| Formula | Symmetry | Case | Functional | Remark | Computed E<sub>gap</sub> [eV] | expt. |
|---|---|---|---|---|---|---|
| monoclinic zirconium titanate (ZrTiO<sub>4</sub>) | No. 12 | (010) biaxial strain, ε = +0.75% | r2SCAN meta-GGA | - | 3.78 | unstrained ZrTiO4 (alloy, Pbcn): band gap = 3.65 eV (diffuse reflectance at room temperature) |
| cubic perovskite strontium zirconium oxide | - | - | r2SCAN meta-GGA | - | 3.94 | - |
| ZrS2 | - | sheet, +3% biaxial strain in its plane | HSE06@PBE | - | 1.99 | - |
| hexagonal MoSSe | No. 187 | - | r2SCAN+rVV10 | - | 0.73 | MoSSe (P3m1): band gap = 1.96 eV (film, 1 layer, 13 K, scanning tunnelling spectroscopy) |
| MgZnS2 | Cm | -1.2% biaxial strain in the (001) plane | DFT (PBEsol) | - | 2.74 | - |
| trigonal VMoC | No. 156 | +1% biaxial (11-20) strain at constant perpendicular cell length | r2SCAN meta-GGA | - | 0.00 | unstrained VMoC (hexagonal): band gap = 0 eV (a metal, no gap) |
| defect chalcopyrite HgGa2S4 | I-4 | - | HSE06@PBE | - | 2.63 | band gap = 2.84 eV (defect chalcopyrite, 298 K) |
| cubic Ac<sub>2</sub>ZnGe | No. 225 | with the lattice vectors of Ac<sub>2</sub>ZnSn | DFT (PBEsol) | - | 0.00 | - |
| monoclinic Ti<sub>3</sub>SiO<sub>8</sub> | No. 12 | +2% biaxial (001) strain at constant perpendicular cell length | HSEsol | - | 2.83 | - |
| cubic perovskite barium titanium oxide | - | (110) biaxial strain, ε = +3% | GW (G0W0 from PBE) | - | 2.70 | unstrained BaTiO3 (Pm-3m): band gap = 3.41 eV (thermal gap from high-temperature equilibrium conductivity (above 600 C), conductivity minimum vs PO2) |
| monoclinic GeSi<sub>7</sub> | No. 6 | under +4.5% shear between [010] and [100] | PBE0@PBE | - | 1.39 | - |
| trigonal MgZnSbI | No. 156 | - | r2SCANh | - | 0.56 | - |
| tetragonal CoPt<sub>2</sub>NiAl<sub>4</sub> | No. 107 | (001) biaxial strain, ε = -1% | DFT (PBEsol) | - | 0.00 | - |
| willemite-II trisilicon tetranitride | - | under uniaxial strain of +2% in the [111] direction | HSE06@PBE | - | 5.43 | unstrained Si3N4 (amorphous): band gap = 5.0 eV (stoichiometric) |
| monoclinic CoAuC<sub>2</sub>Se<sub>2</sub> | No. 7 | (001) biaxial strain, ε = -1% | r2SCAN+rVV10 | - | 0.00 | - |
| Ba2TiSnO6 | P4mm | +1% biaxial strain in the (001) plane | DFT (PBEsol) | - | 2.04 | - |
| orthorhombic AlB<sub>3</sub>N<sub>4</sub> | No. 44 | - | GFN1-xTB (tight binding) | doubtful: it relaxed to a cell whose proportions differ from the given one's by over 8% | 0.65 | - |
| 1T-titanium(IV) selenide | - | -3.6% biaxial (0001) strain at constant perpendicular cell length | PBE+D3(BJ) | - | 0.00 | unstrained TiSe2 (1T, normal state (1x1x1), P-3m1): band gap = 0.08 eV (300 K, ARPES) |
| Cs4ZnCl6 | Im-3m | at 4.5 GPa | PBE0@PBE | - | 6.21 | - |
| trigonal W<sub>3</sub>TaS<sub>5</sub>Se<sub>3</sub> | No. 156 | - | r2SCAN meta-GGA | - | 0.00 | - |
| trigonal HfSiC<sub>2</sub> | No. 156 | (11-20) biaxial strain, ε = -1% | HSE06 hybrid DFT | - | 1.55 | - |
| FeSi-type RuSi | P213 | - | GW (G0W0 from PBE) | doubtful: the step to a band edge, which was taken from another method's bands, may not hold here | 0.31 | band gap = 0.26 eV (electrical transport) |
| corundum-type indium sesquioxide | No. 167 | under uniaxial strain of -3% in the [0001] direction | DFT (PBE) | - | 1.22 | unstrained In2O3 (corundum type, R-3c): band gap = 3.0 eV (approximate) |
| rhombohedral magnesium silicon nitride (MgSiN<sub>2</sub>) | No. 166 | - | HSE06@PBE | - | 5.55 | MgSiN2 (wurtzite-type superstructure, orthorhombic, Pna21): band gap = 5.6 eV (powder, X-ray absorption and emission spectroscopy) |